Q: What does band alignment (HSE06, as a correction to r²SCAN+rVV10) give for the (10-10) surface of AuGaO2 (P63/mmc) (against: TiO2)?
A: The barrier for electrons from rutile TiO2 by HSE06 at the most stable face is 0.48 eV, the barrier for holes from rutile TiO2 by HSE06 is -2.81 eV and the limiting barrier from rutile TiO2 by HSE06 is -2.81 eV.

Q: What does r²SCAN give for the (1 1 0) surface plane of praseodymium iron cobalt silicide (Pr2FeCoSi6) (P4mm) (no spin)?
A: The surface energy is 1.44 J/m2.

Task: estimate the r²SCAN+rVV10 result for Li2PtCl6 (P-31m).
Answer: volume 21.3 Å³/atom

Q: What does VASP (PBEsol with hybrid band edges) give for Ta-doped (10^19.7 cm⁻³) WSe2 alloyed with 30% WS2 and grown at 600 °C with an anion share of 0.7?
A: The log10 of the holes per cm³ is 18.62 and the supersaturation is -0.304 eV.

Q: What does r²SCAN+rVV10 give for Ta2VO6(AsO4) (P21/c)?
A: The volume is 15.1 Å³/atom.

Q: What does r²SCAN give for barium platinum fluoride (BaPtF6) (R-3)?
A: The calculated band gap is 3.22 eV.

Task: estimate the optB86b-vdW result for yttrium iodide (YI3) (Cmcm).
Answer: formation energy -1.42 eV/atom
In the lab, YI3 (R-3) shows a formation enthalpy of -618.2 kJ/mol (298 K).

Q: What does r²SCAN give for Chevrel-phase SnMo6S8?
A: The volume is 18.9 Å³/atom.
In experiments on it, the volume is 18.39 Å³/atom (diffraction).